Simulation summary

Within r²SCAN+rVV10 shifted to the HSE06 gap, InGa2Sb3 in Cc is found to have an index of refraction at 589 nm for light polarized 10° from the c-axis of 4.98, a refractive index at 589 nm in a direction 30° from the a axis of 5.06 and an index of refraction for b-polarized light (589 nm) of 5.13.
Within r²SCAN shifted to the HSE06 gap, Li2SrSnO4 in I-42m is found to have an ordinary-ray index of refraction at a wavelength of 589 nm of 1.83 and a c-axis refractive index at 589 nm of 1.87.
Ga5As3Se3 in Pmm2 was studied in r²SCAN+rVV10 shifted to the HSE06 gap, where its refractive index for 589 nm light polarised parallel to the a-axis equals 3.26, its index of refraction for b-polarized light (589 nm) equals 3.31 and its c-axis refractive index at 589 nm equals 3.35.
Rb3Ce2BiTe6 in C2/m was studied in r²SCAN+rVV10 shifted to the HSE06 gap, where its refractive index along c* at a wavelength of 589 nm equals 2.34, its index of refraction for b-polarized light (589 nm) equals 2.53 and its refractive index for 589 nm light polarised parallel to the a-axis equals 2.53.
Within r²SCAN shifted to the HSE06 gap, BaPtS<sub>2</sub>O<sub>8</sub> in C2/m, monoclinic is found to have a n (λ = 589 nm, E nearly ⊥ bc) of 1.63, an index of refraction for b-polarized light (589 nm) of 1.71 and an index of refraction at 589 nm for light polarized 7° from the c-axis of 1.73.
Within r²SCAN shifted to the HSE06 gap, Sr3YRhO6 in R-3c is found to have an ordinary-ray index of refraction at a wavelength of 589 nm of 2.04 and a c-axis refractive index at 589 nm of 2.16.
PrSF in P4/nmm was studied in r²SCAN shifted to the HSE06 gap, where its ordinary-ray index of refraction at a wavelength of 589 nm equals 2.48 and its c-axis refractive index at 589 nm equals 2.26. Experiment gives PrSF (P4/nmm) a refractive index of 2.1 (at 589 nm, middle principal value) and a refractive index of 2.1 (tetragonal, PbFCl type, least principal value, immersion).
CdS in Pmmn was studied in r²SCAN+rVV10 shifted to the HSE06 gap, where its refractive index for 589 nm light polarised parallel to the a-axis equals 2.44, its index of refraction for b-polarized light (589 nm) equals 2.46 and its c-axis refractive index at 589 nm equals 2.37. Measurements on CdS (P63mc) find a refractive index of 2.5 (at 589.3 nm, in the basal plane) and a refractive index of 2.48 (single crystal, along c).
Within r²SCAN+U shifted to the HSE06 gap, WCoSr<sub>2</sub>O<sub>6</sub> in C2/m, monoclinic is found to have a refractive index at 589 nm in a direction 14° from the a axis of 2.22, an index of refraction for b-polarized light (589 nm) of 2.23 and an index of refraction at 589 nm for light polarized 22° from the c-axis of 2.23.
TiP<sub>2</sub>S<sub>6</sub> in P4<sub>2</sub>/m, tetragonal was studied in r²SCAN shifted to the HSE06 gap, where its ordinary-ray index of refraction at a wavelength of 589 nm equals 3.25 and its c-axis refractive index at 589 nm equals 4.30.
Within r²SCAN+rVV10 shifted to the HSE06 gap, CeCsSe<sub>2</sub> in P6<sub>3</sub>/mmc, hexagonal is found to have an ordinary-ray index of refraction at a wavelength of 589 nm of 2.20 and a c-axis refractive index at 589 nm of 2.12.
Within r²SCAN+U+rVV10 shifted to the HSE06 gap, VCeKCl<sub>6</sub> in P-31c, trigonal is found to have an ordinary-ray index of refraction at a wavelength of 589 nm of 1.67 and a c-axis refractive index at 589 nm of 1.63.